| compound | space group | case | experimental value | theory | remark | result |
|---|---|---|---|---|---|---|
| ScMoB2 | Amm2 | neutral Sc-on-Mo antisite, 28-atom cell, from the pure elements | - | MACE-MPA-0 (machine-learned potential) | - | E_form 0.37 eV |
| Zr6RuTe2 | #189 | - | - | DFT (PBEsol) | - | electronic density of states near the Fermi level (within about 0.4 eV) 0.807 states/eV per atom; VRH shear modulus G 60.44 GPa; E_Hill 156.3 GPa; C11 202.7 GPa; C12 92.03 GPa; C13 90.12 GPa |
| Rb2NiBr4Cl2(101) slab | #139 | film 5.8 angstroms in thickness | - | r²SCAN+rVV10 | - | electron affinity χ 5.68 eV |
| Y2ScAu(100) slab | #44 | film 10.7 angstroms in thickness | - | r2SCAN meta-GGA | - | surface formation energy 1.28 J/m^2 |
| LaLuCu2O6 | #155 | - | - | BEEF-vdW | doubtful: the cell and its end members may not have kept one structure | formation energy referenced to the R-3c phases of LaCuO3 and LuCuO3 12.63 meV per atom |
| KNbO3 | P4mm | Hf substituting for Nb, 1 in 6 | - | AM05 | doubtful: it includes the strain energy of another functional's geometry | substitutional energy -0.59 eV |
| MgCd2Hg2Te5 | R3m | (11-20) surface, 4.6 Å film | - | r²SCAN+D4 | - | electron affinity χ 3.40 eV |
| KBiSSe | R3m | (11-20) surface, 4.2 Å film | - | HSE06 hybrid DFT | - | calculated band gap E_g 2.94 eV |
| Fe3Si | #225 | - | ordered moment = 2.4 μB (for Fe) | MGGAC | - | electronic density of states near the Fermi level (within about 0.4 eV) 0.709 states/eV per atom; spin polarization near the Fermi level -43.35 %; largest local spin magnetic moment μ_spin 2.602 μB |
| Ni3Cu(110) slab | #123 | film 7.0 angstroms in thickness | - | DFT (PBEsol) | - | work function Φ 4.97 eV |
| V2MoB6 | #191 | neutral vanadium vacancy (Vac_V), calculated in a cell of 54 atoms | - | HSE06 hybrid DFT | - | electronic density of states near the Fermi level (within about 0.4 eV) 0.288 states/eV per atom |
| Ta4CuGa | #97 | neutral Ta vacancy (V_Ta), 24-atom cell, μ_i = μ_i(pure element) | - | r2SCAN meta-GGA | - | E_form 3.79 eV |
| CrPd6In | #123 | neutral In-on-Cr antisite defect (In_Cr), 32-atom cell, μ_i = μ_i(pure element) | - | PET-OMat-S (machine-learned potential) | - | E_form -1.31 eV |
| Ra4TeSH4 | Cmmm | - | - | vdW-DF2 | doubtful | hole effective mass (harmonic mean over directions) 2.561 m_0 |
| Mg3YCu3 | P63/m | (0001) surface, 10.9 Å film | - | HISS | doubtful: it includes the strain energy of another functional's geometry | surface formation energy 1.07 J/m^2 |
| SrPbO2 | P4/mmm | - | - | SCAN | - | formation energy referenced to the Fm-3m phases of SrO and PbO -48.58 meV per atom |